Compound & Symmetry & Case & Functional & Remark & Energy of formation [eV per atom] & experiment \\
\hline
Sb3Te4 & R-3m & - & r²SCAN+D4 & doubtful: it includes the strain energy of another functional's geometry & -0.06 & - \\
Zr6NiGa2 & P-62m & - & DFT (r2SCAN) & - & -0.46 & - \\
Mg2Cu3Si & R-3m & - & DFT (r2SCAN) & - & -0.22 & - \\
HgCd6Te7 & I-4m2 & - & DFT (PBEsol) & - & -0.34 & - \\
Fe2Pd8Ga & C2/m & - & DFT (PBEsol) & - & -0.21 & - \\
Cd5Hg2Se7 & R3m & - & TM & doubtful: it includes the strain energy of another functional's geometry & -0.40 & - \\
LaRuIrAsP & C222 & - & DFT (r2SCAN) & - & -0.99 & - \\
NaLaIn2Cl6 & R3 & - & WC & doubtful: it includes the strain energy of another functional's geometry & -1.63 & - \\
Cs2SiH6 & Fm-3m & - & DFT (LDA) & - & -0.36 & - \\
NpTe2 & P4/nmm & - & DFT (PBEsol) & - & -0.47 & - \\
SiS2 & P63/mmc & - & DFT (LDA) & - & -0.29 & SiS2 (Ibam): formation enthalpy = -250.6 kJ/mol (298 K) \\
Cu6Sn2BiSb & P-6m2 & - & BLYP & doubtful: it includes the strain energy of another functional's geometry & 0.36 & - \\
Mg2TiVIr2Zn2 & P-4m2 & - & r²SCAN+SOC & - & -0.39 & - \\
Ti3MoAl2 & P4/mmm & - & DFT (r2SCAN) & - & -0.37 & - \\
Sc3BiSeO5 & P21/m & - & MACE-MPA-0 (machine-learned potential) & - & -2.72 & - \\
Ba2IrO4 & I4/mmm & - & BEEF-vdW & - & -1.98 & - \\
Sc4AsTe4 & I4/m & - & MACE-MPA-0 (machine-learned potential) & - & -1.21 & - \\
AsTe2 & R-3m & - & SevenNet-0 (machine-learned potential) & doubtful: it includes the strain energy of another functional's geometry & -0.02 & - \\
Pt2Si & I4/mmm & - & hybrid DFT (HSE06) & doubtful: it includes the strain energy of another functional's geometry & -0.87 & formation enthalpy = -190 kJ/mol, or -0.64 eV/atom (298.15 K, calorimetry) \\
VIr4Pd3 & I4/mmm & - & DFT (PBEsol) & - & -0.10 & - \\
Ba3Mg3In2Ga & P-62m & - & DFT (r2SCAN) & - & -0.32 & - \\
Co5PdMn2 & R3m & - & DFT (r2SCAN) & - & 0.07 & - \\
CrPd9Au2 & I4/mmm & I4/mmm order with 56% unlike pairs & MACE-MPA-0 (machine-learned potential) & - & -0.06 & - \\
Hf5MoIr4 & P4/mmm & - & optB88-vdW & - & -0.84 & - \\